Task: estimate the r2SCAN meta-GGA result for hexagonal MoHf₂Ta₂P₅ (P6̄m2, hexagonal).
Answer: formation energy per atom -0.99 eV per atom

Task: estimate the DFT (PBEsol) result for monoclinic GaB₃Sb₂As₂ (Cm, monoclinic) (uniaxial strain ∥ [010]: +1%).
Answer: calculated band gap 0.00 eV

Task: estimate the HISS result for tetragonal ordered NaIn₀.₅Ga₀.₅Te₂ (I4̄, tetragonal).
Answer: calculated minimum direct energy gap 2.509 eV

Task: estimate the HSE06+BSE result for rhombohedral ordered AgSn₀.₅Ge₀.₅Br₃ (R3, rhombohedral).
Answer: binding energy of the lowest zero-momentum exciton 0.704 eV and RI at 589 nm (incl. excitons) 2.392

Q: What does HSE06 hybrid DFT give for cubic FeCo₂Si (Fm3̄m, cubic) (-3.6% strain along [001], no Poisson relaxation) (remark: without LO-TO splitting)?
A: The highest phonon wavenumber at q = 0 (without LO–TO splitting) is 356 1/cm.

Task: estimate the DFT (PBEsol) result for orthorhombic Nb₂Ti₂C₃N (Cmmm, orthorhombic).
Answer: K_0 299 GPa

Task: estimate the DFT-LDA result for monoclinic ordered Mg₀.₄Cd₀.₂Hg₀.₂Zn₀.₂S (Cm, monoclinic).
Answer: formation energy per atom -0.94 eV per atom

Q: What does DFT (PBEsol) give for monoclinic Sn₂PbTe₂Se (C2, monoclinic)?
A: The formation energy per atom is -0.36 eV per atom.

Task: estimate the r2SCAN meta-GGA result for tetragonal ZnAl₂Se₄ (zinc aluminum selenide) (I4̄, tetragonal).
Answer: calculated minimum direct energy gap 2.876 eV
In the lab, ZnAl2Se4 (I-4) shows a band gap of 3.52 eV (13 K, optical energy gap).

Task: estimate the r2SCAN meta-GGA result for orthorhombic Ru₂Mo₂CN (Imm2, orthorhombic).
Answer: V/N 11.9 Å³ per atom

Q: What does vdW-DF2 give for As2Se3 (P-3m1) (at 4 GPa)?
A: The V/N is 24.6 Å³ per atom.
In experiments on As2Se3 (P21/c) at ambient pressure, the volume is 25.62 Å³/atom (diffraction).

Q: What does HSE06 hybrid DFT give for cubic Pt₃CoMg₄Sb₄ (P4̄3m, cubic)?
A: The K_0 is 103 GPa.

Task: estimate the HSE06 hybrid DFT result for cubic LaZn₂Ca (Fm3̄m, cubic).
Answer: average DOS within approximately ±0.2 eV of the Fermi level 0.641 states/eV per atom

Q: What does DFT (PBEsol) give for PtPdSi4 (P4/mmm)?
A: The V/N is 15.9 Å³ per atom.

Task: estimate the r2SCAN meta-GGA result for orthorhombic Ta₂O₅ (tantala) (Cmmm, orthorhombic).
Answer: lowest zone-center optical phonon frequency (negative if imaginary) -33.78 1/cm, average ε_∞ 4.885 and static refractive index n(0) averaged over directions 2.210
As measured, Ta2O5 (phase not stated) has an electronic permittivity of 4.84 (refractive index squared) and a refractive index of 2.28 (at 400 nm).

Task: estimate the DFT (PBEsol) result for L12 trinickel aluminide ((110) in-plane biaxial strain of +1.2%).
Answer: average DOS within approximately ±0.2 eV of the Fermi level 0.903 states/eV per atom, ⟨v_F⟩ 2.362 10⁵ m/s, near-E_F spin polarization -40.04 %, max. atomic spin moment m_s 0.260 μB, E_strain 3.915 meV/atom and half-trace of the in-plane stress tensor (compression negative) 4.710 GPa
Experimentally, unstrained Ni3Al (cubic Cu3Au type (L1_2), Pm-3m) has an ordered moment of 0.075 μB (for Ni, magnetisation).

Task: estimate the PET-OMat-S (machine-learned potential) result for rhombohedral Re₂SrBa₂O₈ (R3̄m, rhombohedral) (remark: not the ground state).
Answer: V/N 17.4 Å³ per atom

Task: estimate the OFR2 result for cubic ZnCoRuHf (F4̄3m, cubic) (constrained to the HfRuCoAl lattice).
Answer: magnetization M 0.00 μ_B/atom

Q: What does DFT (PBEsol) give for rhombohedral YSr₂ (R3̄m, rhombohedral) (constrained to the Sr₂Ca lattice) (remark: doubtful)?
A: The electron-phonon resistivity at 300 K is 182.2 uOhm cm.

Task: estimate the r²SCAN+rVV10 result for orthorhombic HgSnSeTe (Pmc2₁, orthorhombic).
Answer: formation energy per atom -0.21 eV per atom

Q: What does vdW-DF3-opt2 give for PtAlF6 (C2/m)?
A: The formation energy per atom is -2.26 eV per atom.

Q: What does r²SCAN-L give for monoclinic BaN₂ (barium pernitride) (C2/c, monoclinic)?
A: The V/N is 18.3 Å³ per atom.
In the lab, it shows a volume of 18.37 Å³/atom (295 K, diffraction).

Task: estimate the DFT (PBEsol) result for rhombohedral BaTiO3 (R3m) (+1.6% biaxial strain in the (0001) plane).
Answer: calculated minimum direct energy gap 2.800 eV
In the lab, unstrained BaTiO3 (tetragonal, P4mm) shows a smallest direct gap of 3.13 eV (single crystal, 298 K, from k^2 extrapolation, optical absorption edge).

Q: What does HSE06 hybrid DFT give for Cd4HgSSe4 (R3m)?
A: The V/N is 28.4 Å³ per atom.

Q: What does mBEEF give for LaLuNb2O8 (Cm) (+2% biaxial strain in the (001) plane, other dimensions held)?
A: The calculated band gap is 3.19 eV.

Task: estimate the DFT (PBEsol) result for CuSnBi (F-43m) (at 3 GPa).
Answer: lowest zone-center optical phonon frequency (negative if imaginary) 97.57 1/cm

Q: What does PET-OMAD-S (machine-learned potential) give for orthorhombic ordered Ga₀.₇₅Al₀.₂₅As₀.₅Sb₀.₅ (Pmm2, orthorhombic) (remark: without LO-TO splitting)?
A: The highest phonon wavenumber at q = 0 (without LO–TO splitting) is 346 1/cm.

Task: estimate the HSE06 hybrid DFT result for CaFe2Si2N (I4/mmm).
Answer: elastic modulus C13 67.19 GPa, elastic modulus C33 322.6 GPa, elastic modulus C44 77.79 GPa, max. atomic spin moment m_s 2.541 μB and isotropic Poisson ratio (VRH) 0.321

Task: estimate the HSE06 hybrid DFT result for rhombohedral CdPdCaBa (R3m, rhombohedral) (remark: without LO-TO splitting).
Answer: highest phonon wavenumber at q = 0 (without LO–TO splitting) 191 1/cm

Task: estimate the PET-OMAD-S (machine-learned potential) result for LaIrSn3 (I4mm).
Answer: V/N 24.6 Å³ per atom

Q: What does Stillinger-Weber (force field) give for monoclinic ordered CdSe₀.₅S₀.₂₅Te₀.₂₅ (Pm, monoclinic)?
A: The lowest zone-center optical phonon frequency (negative if imaginary) is 67.51 1/cm.

Q: What does DD-PBE0 give for triclinic GaAgCdSe₂S (P1, triclinic)?
A: The calculated minimum direct energy gap is 1.016 eV.